Q: What does r²SCAN0 give for CsSbSe2 (#14)?
A: The volume is 36.9 Å³/atom.
In experiments on it, the volume is 35.65 Å³/atom (diffraction).

Task: estimate the revTPSS result for K2ZnC4N4 (#227).
Answer: isotropic shear modulus 4.69 GPa, isotropic Young's modulus 12.8 GPa, isotropic Poisson's ratio 0.361, elastic constant C11 23.1 GPa, elastic constant C12 11.3 GPa and elastic constant C13 11.3 GPa

Q: What does RPBE give for half-Heusler SnPtTi?
A: The calculated band gap is 0.77 eV.

Q: What does revTPSS give for Au2V (#63)?
A: The formation energy is -0.05 eV/atom.

Task: estimate the optB86b-vdW result for Fe3Si (Fm-3m).
Answer: net magnetic moment 1.24 μB/atom
In the lab, it shows a saturation moment per atom of 1.21 μB (D0_3 (AlFe3 type), 6.5 K).

Q: What does r2SCAN give for ZnAs (#61)?
A: The formation energy is -0.20 eV/atom.

Q: What does PBE give for KOH (P21/c)?
A: The calculated band gap is 3.66 eV.

Q: What does HSE06, corrected for spin-orbit coupling give for Cd2SrSb2 (#164)?
A: The formation energy is -0.62 eV/atom.

Task: estimate the revPBE+D3 result for olivine FeLiPO4 (remark: D3 may have made this false).
Answer: lattice constant a 10.352 Å, lattice constant b 6.006 Å and lattice constant c 4.690 Å
Experimentally, FeLiPO4 (Pnma) has a = 10.324, b = 6.006, c = 4.69 Å (293 K, diffraction, on the paper's own axes).

Task: estimate the B3LYP result for EuB6 (#221).
Answer: spin moment of Eu 6.87 μB

Q: What does HSE06+D3 give for 3C-GaP?
A: The electronic permittivity is 8.79.
In the lab, GaP (F-43m) shows an electronic permittivity of 9.1 (cubic).

Task: estimate the optB86b-vdW result for MnNa2Ge2Se6 (#140).
Answer: calculated band gap 0.95 eV
In the lab, MnNa2Ge2Se6 (I4/mcm) shows an optical gap of 1.93 eV (an indirect gap, at an unstated temperature, by UV-vis-NIR spectroscopy).